Simulation summary

PBE run on In1 N3 Y2 (Immm) finished: compression modulus = 154 GPa
PBEsol run on Cr1 Ni4 (I4/m) finished: softest optical mode frequency at q = 0 (negative if unstable) = 211.9 cm-1
PBE+D3(BJ) run on Mo1 Se3 Te1 W1 (P3m1), at 1.5 gigapascals finished: a-axis lattice constant = 3.313 Å, unit cell dimension c = 12.80 Å, crystallographic density Dx = 8.791 g/cm³, average nearest-neighbor distance = 2.559 Å, shortest W–neighbor distance in the first coordination shell = 2.539 Å, longest center-to-vertex distance in the W coordination polyhedron = 2.541 Å
PBEsol run on Mg1 O3 Sn1 Zn1 (P3m1) finished: atomic volume = 14.2 Å3/atom
PBE run on O4 Si1 Zr1 (P-4m2) finished: ΔHf = -2.56 eV per atom [lab value: O4 Si1 Zr1 (I41/amd): formation enthalpy = -2024 kJ/mol (298 K, NIST-JANAF thermochemical tables)]
r2SCAN run on cuprous oxide (Pn-3m), at 6 gigapascals (remark: doubtful) finished: theoretical Eg = 0.87 eV [lab value: Cu2O (Pn-3m) at ambient pressure: band gap = 2.17 eV (0 K)]
PBE run on β-copper(I) chloride, +1.5% (0001) biaxial strain finished: atomic volume = 20.4 Å3/atom [lab value: unstrained CuCl (P63mc): volume = 21.25 Å³/atom (diffraction)]
PBEsol run on Al1 As4 Ga2 In1 (P-4m2), uniaxially strained by -2.4% along [100] finished: softest optical mode frequency at q = 0 (negative if unstable) = 49.30 cm-1